| Crystal | Space group | Case | Functional | Remark | Result | experimental value |
|---|---|---|---|---|---|---|
| SnHgCd2Te4 | P1 | - | GGA-PBEsol | - | mean atomic volume 32.6 Å^3/atom | - |
| Y3GeN | Pm-3m | - | N12 | - | computed band gap 0.00 eV | - |
| RhAgGeS4 | Imma | - | MACE-MPA-0 (machine-learned potential) | - | modulus of rigidity (Hill average) 30.47 GPa; E_Hill 81.67 GPa; Poisson's ratio (Hill) 0.340; polycrystalline longitudinal elastic wave velocity vl 4.984 km/s; transverse elastic wave velocity in the polycrystal 2.452 km/s; θD from elastic constants 305.7 K | - |
| N | P-1 | uniaxially strained by +0.75% along [010] | GAM | - | average electron effective mass 1.36 m_0 | - |
| CdSnSe2 | P3m1 | in the PbCdSe2 lattice | B1WC | - | computed band gap 1.06 eV | - |
| rock-salt SnTe | Fm-3m | uniaxially strained by +0.5% along [111] | TM | - | E_strain 0.016 meV per atom; uniaxial stress (tension positive) 0.185 GPa | - |
| CrN | I4/mmm | uniaxially strained by -2% along [100] | DFT-LDA | - | mean density of states in a window of roughly ±0.4 eV centred on EF 0.807 states/eV per atom; largest local magnetic moment (spin contribution) 1.966 Bohr magnetons | unstrained CrN (orthorhombic antiferromagnetic, Pnma): ordered moment = 2.36 μB (for Cr, neutron diffraction) |
| BiAg2Pd3 | Cmmm | - | HSE06 hybrid DFT | doubtful: it includes the strain energy of another functional's geometry | formation enthalpy -0.27 eV atom⁻¹ | - |
| GeF4 | Fdd2 | - | rev-vdW-DF2 | - | computed direct gap Eg,dir 5.424 eV | - |
| C3I3N3 | R-3c | - | rVV10 | - | minimum optical phonon frequency ω_min at the Γ point (imaginary modes negative) 16.69 cm-1 | - |
| Al4Cu3Pt | P4/mmm | - | DFT-LDA | - | computed band gap 0.00 eV | - |
| Pt2Cu3Fe4 | Imm2 | - | EAM (force field) | doubtful: it relaxed to a cell whose proportions differ from the given one's by over 8% | modulus of rigidity (Hill average) 42.66 GPa; E_Hill 117.1 GPa; Poisson's ratio (Hill) 0.372; polycrystalline longitudinal elastic wave velocity vl 4.090 km/s; transverse elastic wave velocity in the polycrystal 1.847 km/s; θD from elastic constants 271.9 K | - |
| SnZn2GeN4 | Pmn21 | biaxially strained by +1.5% in the (010) plane | GGA-PBEsol | - | mean atomic volume 12.5 Å^3/atom | - |
| C6H6N2O4S | Cc | +2.25% shear strain between [001] and [010] | HSE06+D3 | - | computed direct gap Eg,dir 3.915 eV; E_strain 0.051 meV per atom; σ_shear 0.076 GPa | - |
| Ga2AuAgLa | P4/nmm | - | WC | doubtful: it includes the strain energy of another functional's geometry | formation enthalpy -0.52 eV atom⁻¹ | - |
| CdGeAs2 | Amm2 | in the CdSiAs2 lattice | r2SCAN meta-GGA | - | mean density of states in a window of roughly ±0.4 eV centred on EF 0.239 states/eV per atom | - |
| Lu2Si2Se7 | C2/m | - | MVS | - | computed band gap 1.31 eV | - |
| FeCuBr2I2 | P1 | biaxially strained by +2% in the (010) plane | r2SCAN meta-GGA | - | mean atomic volume 34.6 Å^3/atom | - |
| W3VC2N2 | P3m1 | - | PET-OMat-S (machine-learned potential) | without LO-TO splitting | highest-frequency Γ mode without LO–TO splitting 713 cm-1 | - |
| MgV3Fe8 | R3m | - | PBEsol+DMFT | - | largest lasting magnetic moment of any d shell in the paramagnetic regime 1.039 Bohr magnetons; instantaneous d-shell moment (maximum over sites) 2.126 Bohr magnetons; effective mass enhancement 2.381 | - |
| Pb3MgS3Se | R3m | biaxially strained by +1.5% in the (0001) plane | TASK | - | computed direct gap Eg,dir 1.806 eV | - |
| Y2CI2 | P-3m1 | - | SevenNet-l3i5+D3(BJ) (machine-learned potential) | - | C44 9.37 GPa; Poisson's ratio (Hill) 0.294 | - |
| rocksaline WMgN2 | - | +2% equibiaxial strain in (0001), other strain components zero | HSE06 hybrid DFT | doubtful: two programs disagree under PBEsol | average electron effective mass 0.40 m_0 | - |
| CdSbI | P21/m | - | rVV10 | - | formation enthalpy -0.43 eV atom⁻¹ | - |